cubic K2SiF6 in Fm-3m, +1.6% uniaxial strain along [001] | HSE06@PBE | calculated E_g: 9.39 eV [experiment: unstrained K2SiF6 (Fm-3m): optical gap 9.6 eV (powder, 7.3 K, exciton peak in synchrotron VUV luminescence excitation spectrum)]
Tl2ClI, sheet | LDA | calculated E_g: 1.84 eV
ScGa5N6 in R3, at the lattice parameters of Ga5AlN6 | mBJ | calculated E_g: 3.82 eV
BiSb3Se4Te2, isolated sheet | r²SCAN+rVV10 | calculated E_g: 1.05 eV
InAuP2O6 in C2, on the lattice of InAgP2O6 | PBE0@PBE | calculated E_g: 2.43 eV
MnBr2 (manganese bromide) in C2/m, under 1 GPa pressure | vdW-DF-C09 | calculated E_g: 1.43 eV [experiment: MnBr2 (P-3m1): band gap 4.4 eV (film, 1 layer, 1.7 K, scanning tunnelling spectroscopy)]
elpasolite cesium silver indium chloride | PBEsol | calculated E_g: 0.78 eV
SnSiC2 in P63mc, +1.5% uniaxial strain along [11-20], other dimensions held | HSE06@PBE | calculated E_g: 2.32 eV
MoWSe4, isolated sheet | PBE+U | calculated E_g: 1.33 eV
CuRhCo6Ta4 in Cm, (100) in-plane biaxial strain of -0.8% | PBEsol | calculated E_g: 0.00 eV
GeSi5C6 in P3m1 | PBE | calculated E_g: 1.76 eV
delafossite LaCuO2 in R-3m | HSE06 | calculated E_g: 3.94 eV
NiPt2RuSi2 in R-3m | optB86b-vdW | calculated E_g: 0.00 eV
AuHf2 in I4/mmm | r2SCAN | calculated E_g: 0.00 eV
Ti2CaBaO6 in P4/mmm, at the lattice parameters of BaSrTi2O6 | PBE | calculated E_g: 1.83 eV
zinc-blende gallium(III) nitride, under 3 GPa pressure | PBEsol | calculated E_g: 1.78 eV [experiment: GaN (cubic, F-43m) at ambient pressure: band gap 3.23 eV (300 K)]
TiZrSr2O6 in Amm2 | SCAN | calculated E_g: 3.22 eV
NaMnP in P4/nmm, -0.5% biaxial strain in the (100) plane | PBEsol | calculated E_g: 0.00 eV
K2PdC2 in P-3m1, +2.4% uniaxial strain along [0001], other dimensions held | vdW-DF-cx | calculated E_g: 1.64 eV [experiment: K2PdC2 (P-3m1): optical gap 2.55 eV (at the absorption edge's inflection point, at an unstated temperature, by diffuse reflectance, on a powder)]
Zn3Mg2Se5 in R3m | HSE06 | calculated E_g: 2.54 eV
HgBaO2 in P3121 | HSE06 | calculated E_g: 3.83 eV
AlGa3N4 in P-43m, -0.5% [111] uniaxial strain | r²SCAN+D3(BJ) | calculated E_g: 2.73 eV [experiment: Al0.25Ga0.75N (alloy): optical gap 4.2 eV (film, nanostructure, 10 K, approximate absorption edge, waveguide layer in GaN quantum dot heterostructure, photoluminescence excitation)]
ScTlTe2 in P4/mmm, at the lattice parameters of TlGaTe2 | PBEsol | calculated E_g: 0.00 eV
GeSi3 in P-4m2 | GW (G₀W₀@PBEsol) | calculated E_g: 0.85 eV
BiBr3 (bismuth tribromide) in P-3 | PBE+D3(BJ) | calculated E_g: 2.78 eV
BaTiO3 (BTO) in Pm-3m, at the lattice parameters of BaTaO3 | PBE | calculated E_g: 1.69 eV [experiment: unstrained BaTiO3 (Pm-3m): band gap 3.41 eV (thermal gap from high-temperature equilibrium conductivity (above 600 C), conductivity minimum vs PO2)]
AlGaIn2O6 in P-6m2, +2.4% [0001] uniaxial strain | r2SCAN | calculated E_g: 2.39 eV
InAlPAs in Pmm2, -1% uniaxial strain along [100] | PBEsol | calculated E_g: 0.98 eV
hexagonal boron nitride, applied [1-100]–[11-20] shear of +1.12% | GFN1-xTB (tight binding) | calculated E_g: 3.35 eV [experiment: unstrained BN (hexagonal, P63/mmc): band gap 6.4 eV (approximate)]
rock-salt ZnO in Fm-3m, -3% biaxial strain in the (110) plane, other dimensions held | HSE06@PBE | calculated E_g: 2.75 eV [experiment: unstrained ZnO (phase not stated): band gap 3.2 eV (probably optical gap)]
LiZnP (lithium zinc phosphide) in F-43m, under uniaxial strain of +2.25% in the [110] direction, other dimensions fixed | GW (G₀W₀@PBE) | calculated E_g: 1.71 eV [experiment: unstrained LiZnP (half-Heusler, F-43m): band gap 2.04 eV]
Cd4CuRh in I422, at the lattice parameters of RhAuCd4 | r2SCAN | calculated E_g: 0.00 eV